Calculated properties

| compound | space group | system | functional | remark | result | experiment |
|---|---|---|---|---|---|---|
| MgAl₂Se₄ spinel | - | - | r2SCAN meta-GGA | - | static dielectric constant 11 | - |
| ordered Cd₀.₅Zn₀.₅S₀.₅Se₀.₅ | Pmm2, #25 | - | SG4 | without LO-TO splitting | highest zone-center phonon 270 cm-1 | - |
| SrCuAgGeS₃Se | P1, #1 | P = 2 GPa | BEEF-vdW | - | volume 22 Å³/atom | - |
| BaPdCuGa | R3m, #160 | - | GGA-PBEsol | - | formation energy -0.4 eV/atom | - |
| ζ′-Au₅Sn | - | under uniaxial strain of -0.75% in the [0001] direction | HSE06 hybrid DFT | without LO-TO splitting | highest zone-center phonon 134 cm-1 | - |
| post-perovskite MgGeO3 | Cmcm | -1% biaxial strain in the (100) plane | GGA-PBEsol | - | static dielectric constant 18 | unstrained MgGeO3 (Pbca): static permittivity = 6.8 (polycrystal, microwave dielectric measurement) |
| Ni₅Pb | Cmmm, #65 | - | r2SCAN meta-GGA | without LO-TO splitting | highest zone-center phonon 250 cm-1 | - |
| ordered In₀.₆Ga₀.₂Al₀.₂As | Cm, #8 | P = 4 GPa | HSE06 hybrid DFT | - | volume 25 Å³/atom | - |
| CaAg3Zn2 | Cmmm | - | r2SCAN+D3(BJ)-ATM | - | density of states within about 0.2 eV of the Fermi level 0.416 states/eV per atom | - |
| K₂PdS₂ | Immm, #71 | - | GW (G0W0 from PBE) | - | theoretical band gap 2.5 eV | - |
| TiPd₂Cd | P4/mmm, #123 | with the lattice vectors of TiPd₂In | optB86b-vdW | - | density of states within about 0.2 eV of the Fermi level 1.005 states/eV per atom; mean Fermi velocity 2.679 10⁵ m/s | - |
| CsKAsH | P3m1, #156 | - | BEEF-vdW | without LO-TO splitting | highest zone-center phonon 1883 cm-1 | - |
| Ac₂YTl₃Te₆ | C2/m, #12 | ε_biax = -1% in the (010) plane | GGA-PBEsol | - | volume 36 Å³/atom | - |
| ordered Hg₀.₄Zn₀.₆S₀.₈Se₀.₂ | R3m, #160 | - | r2SCAN+SOC | - | volume 23 Å³/atom | - |
| Ag₂CuAl | P4mm, #99 | - | PET-MAD-S 1.6 (machine-learned potential) | doubtful: it relaxed to a cell whose proportions differ from the given one's by over 8% | formation energy 0.0 eV/atom | - |
| Ni₃In₂Se₂ | R3̄m, #166 | P = 4 GPa | r2SCAN meta-GGA | without LO-TO splitting | highest zone-center phonon 350 cm-1 | - |